First-principles data

| Crystal | Symmetry | Case | Theory | Remark | Result | experiment |
|---|---|---|---|---|---|---|
| beta1-Ni<sub>3</sub>Si | - | - | MS2 | - | computed bandgap energy 0.00 eV | band gap = 0 eV (metallic, no gap) |
| CaNiF<sub>6</sub> | No. 148 | +2.4% (11-20) biaxial strain | r²SCAN | - | atomic volume 12.9 A^3/atom | - |
| HfSnO<sub>4</sub> | No. 115 | at 9 gigapascals | GGA-PBEsol | - | atomic volume 10.7 A^3/atom | - |
| Sr2AlGaSn2H2 | P3m1 | - | SG4 | - | direction-averaged hole mass m<sub>h</sub> (harmonic mean) 0.129 m_e | - |
| Sr<sub>3</sub>TiSnO<sub>7</sub> | No. 107 | - | HSE | - | CBM effective mass 0.66 m_e | - |
| NaBiS2 | I41/amd | +1% uniaxial strain along [110], other dimensions held | HSE06@PBE | - | computed bandgap energy 1.20 eV | NaBiS2 (alloy, Fm-3m): band gap = 1.4 eV (nanostructure, optical absorption) |
| LiYbTe<sub>2</sub> | No. 74 | - | GGA-PBEsol | - | atomic volume 26.6 A^3/atom | - |
| SrCuSeF | No. 129 | - | LDA | - | atomic volume 16.9 A^3/atom | volume = 18.25 Å³/atom (diffraction) |
| Ag<sub>3</sub>Cu<sub>3</sub>Ga<sub>2</sub> | No. 47 | - | GGA-PBEsol | - | B<sub>0</sub> 127 GPa | - |
| BaSrMg<sub>5</sub>Ag<sub>5</sub> | No. 47 | - | AM05 | doubtful: it includes the strain energy of another functional's geometry | formation enthalpy -0.21 eV/atom | - |
| MgMnCu<sub>2</sub>N | No. 123 | - | OFR2 | not the ground state | average DOS within approximately ±0.2 eV of the Fermi level 0.350 states/eV per atom; spin polarisation near the Fermi level -38.31 %; max. atomic spin moment m<sub>s</sub> 2.903 Bohr magnetons | - |
| hcp Ni | P63/mmc | -1% biaxial strain in the (10-10) plane | r²SCAN | - | lowest q = 0 optical phonon frequency ν<sub>opt</sub> (minus sign if imaginary) 109.3 1/cm | - |
| MnCo | P4/mmm | - | PBEsol+DMFT | not the ground state | maximum PM-phase persistent d-shell moment 1.011 Bohr magnetons; max. d-shell μ<sub>inst</sub> 2.257 Bohr magnetons; mass enhancement m*/m 2.099 | - |
| V<sub>2</sub>MoSi<sub>2</sub> | No. 127 | - | HSE | - | formation enthalpy -0.51 eV/atom | - |
| Ag<sub>2</sub>CoGeSe<sub>4</sub> | No. 31 | AFM ↑↑↓↓ | HISS | - | net magnetic moment μ 0.00 Bohr magnetons per atom | - |
| YLu<sub>2</sub>Sc<sub>3</sub>Pd<sub>6</sub> | No. 71 | uniaxial strain ∥ [001]: +1% | GGA-PBEsol | - | atomic volume 18.8 A^3/atom | - |
| Fe2CoNiB4 | Amm2 | +1% biaxial strain in the (010) plane, other dimensions held | GGA-PBEsol | - | nearest-neighbor distance averaged over all atoms 1.971 Å; smallest first-neighbour distance of boron 1.838 Å; distance from B to its farthest first-shell neighbor 2.156 Å | - |
| MoGe<sub>2</sub> | No. 180 | - | HSE | - | atomic volume 14.8 A^3/atom | MoGe2 (Pnma): volume = 15.65 Å³/atom (diffraction) |
| HgCd<sub>2</sub>S<sub>2</sub>Te | No. 156 | - | GGA-PBEsol | - | atomic volume 27.9 A^3/atom | - |
| TaW4MoN6 | P-6m2 | - | GGA-PBEsol | - | average DOS within approximately ±0.4 eV of the Fermi level 0.472 states/eV per atom | - |
| KAlSeTe | No. 17 | - | r²SCAN | - | atomic volume 32.4 A^3/atom | - |
| C20H16Br2 | P-1 | at 3 GPa | rVV10 | doubtful | direction-averaged hole mass m<sub>h</sub> (harmonic mean) 2.278 m_e | - |
| LuCuO<sub>3</sub> | No. 57 | shear strain of +1.5% between the [010] and [001] directions | r²SCAN | - | nearest-neighbor distance averaged over all atoms 1.906 Å; smallest first-neighbour distance of lutetium 2.247 Å; distance from Lu to its farthest first-shell neighbor 2.464 Å | - |
| Cd<sub>3</sub>ZnS<sub>4</sub> | No. 166 | at 8 gigapascals | PBEsol+D3 | doubtful: the gap is so narrow that the bands may be crossed or inverted | computed lowest direct band-gap energy E<sub>dir</sub> 0.077 eV | - |
| AgF<sub>2</sub> | No. 71 | +3% (010) biaxial strain | r2SCAN+D3(BJ) | - | atomic volume 13.9 A^3/atom | unstrained AgF2 (Pbca): volume = 13.80 Å³/atom (diffraction) |
| V<sub>8</sub>W | No. 139 | - | PET-OMAD-S (machine-learned potential) | - | B<sub>0</sub> 176 GPa | - |
| CoMgGe | P4/nmm | on the lattice of CoGaGe | PBEsol+DMFT | - | maximum PM-phase persistent d-shell moment 0.219 Bohr magnetons; max. d-shell μ<sub>inst</sub> 1.326 Bohr magnetons; mass enhancement m*/m 1.339 | - |
| Cd<sub>2</sub>SSe | No. 70 | - | GGA-PBEsol | doubtful: it relaxed to a cell whose proportions differ from the given one's by over 8% | computed bandgap energy 0.00 eV | - |
| LaHf<sub>5</sub>N<sub>4</sub> | No. 12 | - | TM | doubtful: it includes the strain energy of another functional's geometry | formation enthalpy -1.32 eV/atom | - |
| V2WFe2 | R-3m | - | MACE-MPA-0 (machine-learned potential) | - | lowest q = 0 optical phonon frequency ν<sub>opt</sub> (minus sign if imaginary) 137.3 1/cm | - |
| Ni2RhAl5 | P2 | - | r²SCAN | - | atomic volume 13.3 A^3/atom | - |
| Li2HgGeS2Se2 | Fmm2 | +1% biaxial strain in the (001) plane | SCAN+rVV10 | - | CBM effective mass 0.18 m_e | - |